DFT results

crystal & space group & case & method & remark & calculated VBM–CBM gap [eV] & measured \\
\hline
CaNiSi2 & Cmmm & - & DFT-r2SCAN & - & 0.0 & - \\
monoclinic ordered Ge$_{6.5}$Si$_{0.5}$C & Cm & uniaxial [001] strain of -1% & HISS & - & 0.0 & - \\
orthorhombic Lu$_2$S$_3$ (lutetium sulfide) & Pnma & - & CAM-B3LYP & - & 4.3 & Lu2S3 (R-3c): band gap 3.44 eV (295 K, optical absorption edge) \\
Ba3As2Sb & P-62m & -1.2% biaxial strain in the (10-10) plane & evGW0@PBEsol & - & 0.9 & - \\
orthorhombic TaV$_2$ & Cmmm & uniaxial [100] strain of -0.8% & DFT-PBEsol & - & 0.0 & unstrained TaV2 (C-15, Fd-3m): band gap 0 eV (a metal, no gap) \\
trigonal Y$_6$O$_6$TeS$_2$ & P$\bar{3}$1m & constrained to the Sm$_6$O$_6$TeS$_2$ lattice & DFT-HSE06 & - & 2.9 & - \\
monoclinic ordered Cd$_{0.6}$Zn$_{0.4}$Te & Cm & -1.6% (100) biaxial strain & DFT-HSE06 & doubtful: the k-mesh, or the interpolation on it, may be too coarse & 1.7 & Cd0.6Zn0.4Te (alloy, F-43m): band gap 1.84 eV (film, 4.5 K, exciton photoluminescence plus binding energy) \\
monoclinic TiMo$_2$S$_8$ & C2/m & constrained to the ZrMo$_2$S$_8$ lattice & DFT-HSE06 & - & 0.0 & - \\
Ni4Cu3In3 & P2/m & - & HISS & - & 0.0 & - \\
trigonal Cs$_2$SeO$_3$ (cesium selenite) & P321 & - & DFT-PBEsol & - & 4.2 & - \\
TiIr5 & F-43m & on the lattice of TiCo5 & PBEsol+DMFT & - & 0.0 & - \\
NiV2O6 & Cmmm & on the lattice of NiTa2O6 & DFT-HSE06 & - & 1.7 & - \\
W2Zr3N5 & P-6m2 & on the lattice of W2Mo3N5 & WC & - & 0.0 & - \\
wurtzite-stannite copper zinc germanium sulfide & - & - & HSEsol & - & 1.7 & band gap 2.1 eV (orthorhombic) \\
orthorhombic TaMo$_3$Rh$_2$Co$_2$ & Fmm2 & - & DFT-r2SCAN & - & 0.0 & - \\
trigonal ordered Ga$_{2.5}$Al$_{0.5}$BN$_4$ & P3m1 & pressure: 3 GPa & r²SCANh & - & 3.8 & - \\